DFT results

| Compound | Space group | Case | Theory | Remark | Result | experimental value |
|---|---|---|---|---|---|---|
| Zr6CP5 | C2/m | - | SevenNet-l3i5 (machine-learned potential) | - | lowest ω_opt(Γ) (< 0 if imaginary) 80.01 cm⁻¹ | - |
| MgAg3 | Pm-3m | on the lattice of MgPd3 | CHGNet 0.3.0 (machine-learned potential) | - | bulk elastic modulus 153 GPa | - |
| rutile germanium(IV) oxide | - | +1.6% uniaxial strain along [100] | WC | - | electron effective mass m* 0.20 m0 | - |
| CdZn5Se3Te3 | P3m1 | - | DFT-PBEsol | - | bulk elastic modulus 53 GPa | - |
| PtSSe | - | isolated sheet, -3% biaxial strain in its plane | GFN1-xTB (tight binding) | - | strain energy per atom 15.23 meV/atom; average in-plane stress (tensile positive) -2.194 N/m | - |
| ordered Ge0.5Si0.5O2 | Cmmm | +1.6% uniaxial strain along [100], other dimensions held | DFT-PBEsol | - | calculated Eg^dir 2.878 eV | - |
| rock-salt lithium chloride | Fm-3m | - | DFT-PBEsol | without LO-TO splitting | highest-frequency Γ mode without LO–TO splitting 206 cm⁻¹ | LiCl (Fm-3m): highest zone-centre phonon 201 cm⁻¹ (film, far-infrared transmission) |
| Li2TaNbO6 | R3 | +2.25% biaxial strain in the (10-10) plane | RPBE | - | strain energy per atom 4.859 meV/atom; average in-plane stress (σxx + σyy)/2 (tensile > 0) 2.713 GPa | - |
| ordered ZnSi0.5Ge0.5N2 | Pc | +2% biaxial strain in the (001) plane | MACE-MPA-0 (machine-learned potential) | - | cell volume per atom 11.5 A^3/atom | - |
| SrCdSnH2 | P3m1 | - | HSEsol | doubtful: the step to a band edge, which was taken from another method's bands, may not hold here | calculated band gap 0.00 eV | - |
| ordered In0.5Ga0.5S0.5Se0.5 | - | isolated sheet, +1.5% biaxial strain in its plane | DFT-PBEsol | - | calculated band gap 1.31 eV | - |
| Zr3AlC2 | P63/mmc | on the lattice of Nb3AlC2 | revPBE | - | near-Fermi-level density of states (DOS, window half-width ≈ 0.4 eV) 0.362 states/eV per atom | - |
| NaYSe2 | R-3m | - | DFT-PBE | doubtful | calculated band gap 1.87 eV | - |
| TaSrSe2 | P-6m2 | - | DFT-PBEsol | - | cell volume per atom 25.6 A^3/atom | - |
| ordered Sc0.5Al0.5N | C2/m | - | vdW-DF-cx | - | directionally averaged hole effective mass (harmonic mean) 0.429 m0 | - |
| BaSrHf2O6 | P4/mmm | - | PBE0@PBE | - | calculated band gap 6.16 eV | - |
| Al3AsSb2 | P3m1 | -1% biaxial strain in the (10-10) plane | revTPSS | - | electron effective mass m* 0.13 m0 | - |
| HgZn5S4Se2 | Cm | +0.5% biaxial strain in the (001) plane | Stillinger-Weber (force field) | - | strain energy per atom 0.440 meV/atom; average in-plane stress (σxx + σyy)/2 (tensile > 0) 0.646 GPa | - |
| CuSr2CBr | P4mm | on the lattice of NaSr2CBr | DFT-PBE | - | near-Fermi-level density of states (DOS, window half-width ≈ 0.2 eV) 0.406 states/eV per atom | - |
| strontium cerium oxide (SrCeO3) | P3m1 | -2% biaxial strain in the (0001) plane | DFT-PBE | doubtful | directionally averaged hole effective mass (harmonic mean) 4.445 m0 | - |
| AlGa2P3 | I-4m2 | - | GFN1-xTB (tight binding) | - | cell volume per atom 22.1 A^3/atom | - |
| BC8 carbon | - | - | DFT (LDA) | - | cell volume per atom 5.4 A^3/atom | C (Fd-3m): volume 5.67 Å³/atom (283 K, diffraction) |
| CuPb3O4 | Fmm2 | - | r2SCAN+rVV10 | doubtful | electron effective mass m* 1.29 m0 | - |
| VTiCN | P4/mmm | -1% uniaxial strain along [001] | PET-OMAD-S (machine-learned potential) | - | cell volume per atom 9.0 A^3/atom | - |